Computed values

SevenNet-l3i5 (machine-learned potential) gives double perovskite Ba2ScNbO6 an atomic volume of 14 Å^3/atom.

GFN1-xTB (tight binding) gives orthorhombic Si5C (No. 44) (at a pressure of 4.5 GPa) an atomic volume of 17 Å^3/atom.

LAK predicts that Mg2SeTe (P3m1) has an atomic volume of 30 Å^3/atom.

DFT (r2SCAN) predicts that tetragonal Sr2Ir2AlSi (No. 99) has an atomic volume of 24 Å^3/atom.

DFT (LDA) predicts that hexagonal Ti4AlSnC2 (No. 187) has an atomic volume of 14 Å^3/atom.

DFT-PBEsol gives monoclinic Ag4Ni (No. 12) an atomic volume of 15 Å^3/atom.

rVV10 gives trigonal HgAlSI (No. 156) an atomic volume of 30 Å^3/atom.

vdW-DF2 predicts that orthorhombic Hf2TiV3In2C2 (No. 69) has an atomic volume of 16 Å^3/atom.

DFT (LDA) gives hexagonal ScN (scandium mononitride) (No. 187) an atomic volume of 11 Å^3/atom. Experimentally, ScN (Fm-3m) has a volume of 10.94 Å³/atom (diffraction).

DFT-PBEsol gives Ca3MgSe4 (Imm2) an atomic volume of 29 Å^3/atom.

DFT (r2SCAN) gives orthorhombic CaPtO3 (No. 63) an atomic volume of 11 Å^3/atom. In experiments on it, the volume is 11.40 Å³/atom (diffraction).

DFT-PBEsol predicts that hexagonal cadmium telluride has an atomic volume of 34 Å^3/atom. In experiments on CdTe (F-43m), the volume is 34.01 Å³/atom (diffraction).

SevenNet-0 (machine-learned potential) gives tetragonal Pt6Zn2N (No. 123) (remark: doubtful: it relaxed to a cell whose proportions differ from the given one's by over 8%) an atomic volume of 14 Å^3/atom.

rev-vdW-DF2 gives orthorhombic La2YHf (No. 47) an atomic volume of 30 Å^3/atom.

DFT (r2SCAN) predicts that monoclinic Ac4N2O3 (No. 12) has an atomic volume of 22 Å^3/atom.

hybrid DFT (HSE06) predicts that cubic YScF6 (No. 225) has an atomic volume of 18 Å^3/atom.

rev-vdW-DF2 predicts that cubic antiperovskite Ca3SnO has an atomic volume of 22 Å^3/atom. Experimentally, it has a volume of 22.59 Å³/atom (diffraction).

DFT-PBEsol predicts that tetragonal Ag5Cu3 (No. 123) (uniaxial strain ε = +0.75% along [110]) has an atomic volume of 15 Å^3/atom.

MS1 gives monoclinic Mg2HfZrN4 (No. 10) (+1.2% (010) biaxial strain) an atomic volume of 12 Å^3/atom.

MACE-MPA-0 (machine-learned potential) predicts that cubic K3SeO4H (No. 215) has an atomic volume of 20 Å^3/atom.

PET-OMat-S (machine-learned potential) gives B2 RhAl (Pm-3m) an atomic volume of 14 Å^3/atom.

MS-B86bl predicts that Ir2ZnAl (I4/mmm) has an atomic volume of 13 Å^3/atom.

BEEF-vdW gives trigonal HgBe5S3Se3 (No. 156) an atomic volume of 18 Å^3/atom.

hybrid DFT (HSE06) gives monoclinic Li5TlO4 (No. 10) an atomic volume of 10 Å^3/atom. Measurements on Li5TlO4 (P42/nmc) find a volume of 10.34 Å³/atom (diffraction).

HISS predicts that cubic LiRu2Si (No. 225) has an atomic volume of 12 Å^3/atom.

DFT-PBEsol gives EuPdGe3 (I4mm) an atomic volume of 20 Å^3/atom.

DFT (r2SCAN) gives rhombohedral In2Al5P3As4 (No. 160) (uniaxial strain ε = -1.5% along [0001]) an atomic volume of 23 Å^3/atom.

DFT-PBEsol gives orthorhombic CaGaAlS4 (No. 63) an atomic volume of 22 Å^3/atom.

r²SCAN+SOC predicts that tetragonal SrLa2Ga3 (No. 123) has an atomic volume of 28 Å^3/atom.

DFT (r2SCAN) predicts that rhombohedral In3GaNSb3 (No. 160) has an atomic volume of 28 Å^3/atom.

PET-MAD-S 1.6 (machine-learned potential) gives FrInO2 (I-42d) (+2% uniaxial strain along [100]) an atomic volume of 22 Å^3/atom.

hybrid DFT (HSE06) gives monoclinic Au4Te2SeS (No. 8) (remark: doubtful: it relaxed to a cell whose proportions differ from the given one's by over 8%) an atomic volume of 26 Å^3/atom.